First-principles data

## LaSn (Pm-3m)
r²SCAN+rVV10 results
volume: 31 Å³/atom

## Pb2NbO4 (I4/mmm)
SCAN+rVV10 results
volume: 15 Å³/atom

## TiV2NbO8 (P2/m), under 5 GPa
r2SCAN meta-GGA results
volume: 10 Å³/atom

## GdCr4C4 (I4/m)
SevenNet-0 (machine-learned potential) results
volume: 11 Å³/atom

## C16H11BrO (P21/c)
PET-OMat-S+D3(BJ) (machine-learned potential) results
volume: 10 Å³/atom
measured: volume 10.64 Å³/atom (153 K, diffraction)

## MoRu2RhAl2 (P4mm)
PET-OMat-S (machine-learned potential) results
volume: 14 Å³/atom

## Sc2TaC2 (C2/c), ε_biax = -1% in the (001) plane
HISS+SOC results
volume: 14 Å³/atom

## C18H12N2Se2 (P-1), at 4 GPa
rVV10 results
volume: 9 Å³/atom

## Al4GaP5 (I-4)
GFN1-xTB (tight binding) results
volume: 22 Å³/atom

## Fe2NiZnC (P4/mmm)
DFT (PBEsol) results
volume: 10 Å³/atom

## BaCa2Sn (Cmcm)
r2SCAN meta-GGA results
volume: 40 Å³/atom

## Co4PtNi3 (C2/m)
DFT (PBEsol) results
volume: 11 Å³/atom

## inverse Heusler Fe2CoSi (F-43m), +3% biaxial strain in the (001) plane
DFT-LDA results
volume: 11 Å³/atom

## Hf6P2As (P-62m)
r2SCAN meta-GGA results
volume: 18 Å³/atom

## TaNbTe4 (R3m)
HSE06+D3(BJ) results
volume: 24 Å³/atom

## Pb2CdZnSe4 (Pm)
r2SCAN meta-GGA results
volume: 32 Å³/atom

## K2CaMn2Te4 (Cm)
PET-OMat-S (machine-learned potential) results
volume: 34 Å³/atom

## FePtAl2 (P4/mmm)
DFT (PBEsol) results
volume: 13 Å³/atom

## V3Pt4 (I4/mmm)
PET-OMAD-S (machine-learned potential) results
volume: 14 Å³/atom

## C22H18B2 (P21/c)
HSE06+D3 results
volume: 9 Å³/atom
measured: volume 9.31 Å³/atom (108 K, diffraction)

## YB (Cmcm)
WC results
volume: 18 Å³/atom

## Cd6S5Te (R3), ε_[1-100] = +1%, uniaxial
Stillinger-Weber (force field) results
volume: 26 Å³/atom

## Pb4S2SeTe (R3m), R3m chemical order, 10% hetero-pairs
SevenNet-0 (machine-learned potential) results
volume: 30 Å³/atom

## Cd2PbS3 (I4/mmm)
DFT (PBEsol) results
volume: 22 Å³/atom

## Hf2Zr2TiSe10 (R3m)
r2SCAN meta-GGA results
volume: 22 Å³/atom

## Be2HgZnTeSe3 (Cm), ε_biax = -1.6% in the (001) plane
PET-MAD-S 1.6 (machine-learned potential) results
volume: 22 Å³/atom

## NbWCo3 (Cc)
DFT (PBEsol) results
volume: 13 Å³/atom

## ZrNb2Ti3Ge2Si (Amm2), ε_biax = -1.2% in the (010) plane
DFT (PBEsol) results
volume: 16 Å³/atom

## CdSc2HfO6 (P-6m2)
r2SCAN meta-GGA results
volume: 13 Å³/atom

## HfNbCoSi2 (C2/m), ε_biax = +3% in the (010) plane
r2SCAN meta-GGA results
volume: 15 Å³/atom

## hexagonal SrNiO3 (P63/mmc), +1.6% biaxial strain in the (11-20) plane
PET-MAD-S 1.6 (machine-learned potential) results
volume: 12 Å³/atom

## CrPd3 (I4/mmm), under 5 GPa
TM results
volume: 14 Å³/atom